We ran DFT (PBE) on NaRhS2 (space group R-3m) and found that its net spin moment is 0.00 μB/atom.
When Cs2CdF4 (space group I4/mmm, #139) is calculated with r2SCAN meta-GGA, the heat of formation is -2.78 eV atom⁻¹.
When CsAcMo2O8 (space group P-3m1, #164) is calculated with HSE06 hybrid DFT, the calculated smallest valence-to-conduction band separation at the same k-point is 5.99 eV and the mass per unit volume is 3.87 g/cm³.
When KBiTi2O6 (space group I4mm) is calculated with r2SCAN+rVV10, the E_nonpolar − E_polar is 85.3 meV per atom and the ferroelectric switching barrier is 85.3 meV per atom.
We ran r2SCAN meta-GGA on FeSeS (space group Pmn21, #31) and found that its heat of formation is -0.39 eV atom⁻¹.
When Heusler ScNi2Al is calculated with r2SCAN meta-GGA, the mass per unit volume is 5.80 g/cm³, the ΔE vs. competing phases is -12 meV per atom, the atomisation energy per atom is 4.85 eV atom⁻¹ and the density of states at the Fermi level is 0.54 per eV per atom.
When GdTiNbN4 (space group Amm2) is calculated with r2SCAN meta-GGA, the net spin moment is 0.00 μB/atom.
As measured, PbPtF6 (BaGeF6 type, R-3m) has a density of 7.98 g/cm³ (powder). We ran r2SCAN+rVV10 on PbPtF6 (space group R-3, #148) and found that its mass per unit volume is 8.39 g/cm³, its ΔE vs. competing phases is -145 meV per atom and its atomisation energy per atom is 3.85 eV atom⁻¹.
When CaMg2Sb2 (space group P-3m1, #164) is calculated with r2SCAN+rVV10, the B_0 is 45 GPa, the G is 30 GPa and the Young's modulus is 74 GPa.
When LaCuOSe (space group P4/nmm) is calculated with DFT (PBE), the mass per unit volume is 6.72 g/cm³, the ΔE vs. competing phases is -23 meV per atom and the atomisation energy per atom is 5.38 eV atom⁻¹.
When SnO2 (P42/mnm) is measured, the band gap is 3.7 eV (n-type). When SnO2 (cassiterite, P42/mnm) is measured, the density is 6.9 g/cm³ (specific gravity). We ran HSE06 hybrid DFT on SnO2 (space group Cmmm, #65) and found that its calculated smallest valence-to-conduction band separation at the same k-point is 0.76 eV, its mass per unit volume is 6.83 g/cm³ and its ΔE vs. competing phases is 244 meV per atom.
We ran r2SCAN meta-GGA on UFe2C2 (space group P-3m1, #164) and found that its heat of formation is 0.00 eV atom⁻¹.
When Na3MnS4 (space group P-421c) is calculated with r2SCAN meta-GGA, the net spin moment is 0.00 μB/atom.
We ran the RPA on formation and cohesion (on PBEsol's orbitals) on VAs2 (space group C2/m) (remark: from grey As) and found that its formation energy in the random phase approximation is -0.47 eV atom⁻¹.
We ran r2SCAN meta-GGA on Ba3Mn2Fe2O8 (space group P1) and found that its volume is 17.2 Å3/atom.
Measurements on MnF2 (P42/mnm) find a formation enthalpy of -803 kJ/mol (298 K). When MnF2 (space group P-31m, #162) is calculated with r2SCAN+U, the heat of formation is -2.92 eV atom⁻¹.
When CeIr2ZnSi (space group P4/nmm, #129) is calculated with DFT (PBE), the maximum local moment m_max is 0.49 μ_B, the μ_0M_s is 0.08 T, the Fermi-level spin polarization magnitude is 46 % and the ferromagnetic stabilization energy relative to the lowest competing magnetic order is 1.3 meV per magnetic atom.
When Co3Se2 (space group C2) is calculated with r2SCAN meta-GGA, the volume is 16.3 Å3/atom.
We ran DFT (PBE) on Rh2VSi (space group I4/mmm) and found that its mass per unit volume is 8.85 g/cm³, its atomisation energy per atom is 5.96 eV atom⁻¹ and its density of states at the Fermi level is 0.72 per eV per atom.
We ran PET-OMat, by classical dynamics on Rb3CuO3 (space group Cmcm, #63) (element: Rb, temperature: 600, vacancies: 2) (remark: an upper limit) and found that its log₁₀ D_tr of Rb (or upper bound) at 600 K for a vacancy fraction of 2% on its sublattice (universal-potential MD) is -6.23 cm²/s and its log₁₀ σ_Rb (ionic, 600 K, 2% of Rb sites vacant, universal-potential MD, value or upper limit) is -1.50 S/cm.
Experimentally, Li2BeF4 (R-3) has a volume of 10.82 Å³/atom (diffraction). When Li2BeF4 (space group Fd-3m, #227) is calculated with DFT (PBEsol), the volume is 8.3 Å3/atom.
We ran r2SCAN meta-GGA on RhIrTe4 (space group Pmn21, #31) and found that its volume is 24.4 Å3/atom.
When MnGeTe3 (space group Cc, #9) is calculated with r2SCAN+rVV10, the mass per unit volume is 5.34 g/cm³, the ΔE vs. competing phases is 89 meV per atom and the atomisation energy per atom is 3.19 eV atom⁻¹.
We ran DFT (PBE) on MgTa3H5 (space group Cm) (compare: mixture) and found that its DFT-PBE energy gap E_g is 0.00 eV.
We ran r2SCAN meta-GGA on Pd3Cu3Al2 (space group Pn-3m) and found that its heat of formation is -0.51 eV atom⁻¹.
We ran r2SCANh on BaBi2O4 (space group P63/mmc, #194) and found that its net spin moment is 0.00 μB/atom.
We ran r2SCAN with spin-orbit coupling on KSc2InTe4 (space group C2/m) and found that its valence-band-edge spin splitting calculated with r²SCAN is 0.000 meV, its r2SCAN Rashba coefficient α_R at the valence band maximum is 0.00 eV Å, its CB-edge spin splitting Δ_c from r2SCAN is 0.000 meV, its r²SCAN conduction-band-edge Rashba constant is 0.00 eV Å and its r2SCAN VBM valley splitting is 0.000 meV.
We ran r2SCAN+rVV10 on Y2GeIBr (space group P3m1) and found that its heat of formation is -1.57 eV atom⁻¹.
When ZrMnGeH (space group P4/nmm, #129) is calculated with r2SCAN meta-GGA, the heat of formation is -0.55 eV atom⁻¹.
We ran r2SCAN+rVV10 on K2TlInTe4 (space group I-42m) and found that its net spin moment is 0.00 μB/atom.
We ran DFT (PBE) on SrRh4P12 (space group Im-3, #204) and found that its volume is 15.8 Å3/atom.
When RuB2P6 (space group P1) is calculated with r2SCAN meta-GGA, the net spin moment is 0.00 μB/atom.